Computed values

Formula, Space group, System, Method, Remark, Result, observed
NbAgS3, R3c, +3.6% uniaxial strain along [1-100], PBEsol, -, volume per atom 20 A^3/atom, -
L10 FeNi, P4/mmm, started as Cmmm, PBEsol, -, volume per atom 11 A^3/atom, volume = 11.49 Å³/atom (diffraction)
MoHfSe4, P-4m2, -, PET-OMat-S (machine-learned potential), doubtful, volume per atom 22 A^3/atom, -
FeCoCr4O8, Imm2, -, PBE+U, -, volume per atom 11 A^3/atom, -
Ni2ScSe3F, P-6m2, -, PBEsol, -, volume per atom 15 A^3/atom, -
ReSTe, P63mc, -, PBE+D3(BJ), -, ΔH_f -0.1 eV/atom, -
AlGa5N6, R3, -, GFN1-xTB (tight binding), -, volume per atom 13 A^3/atom, -
InSc3N4, P4/mmm, +1% uniaxial strain along [100], PET-MAD-S 1.6 (machine-learned potential), without LO-TO splitting, maximum zone-center phonon frequency (no LO-TO splitting) 630 cm-1, -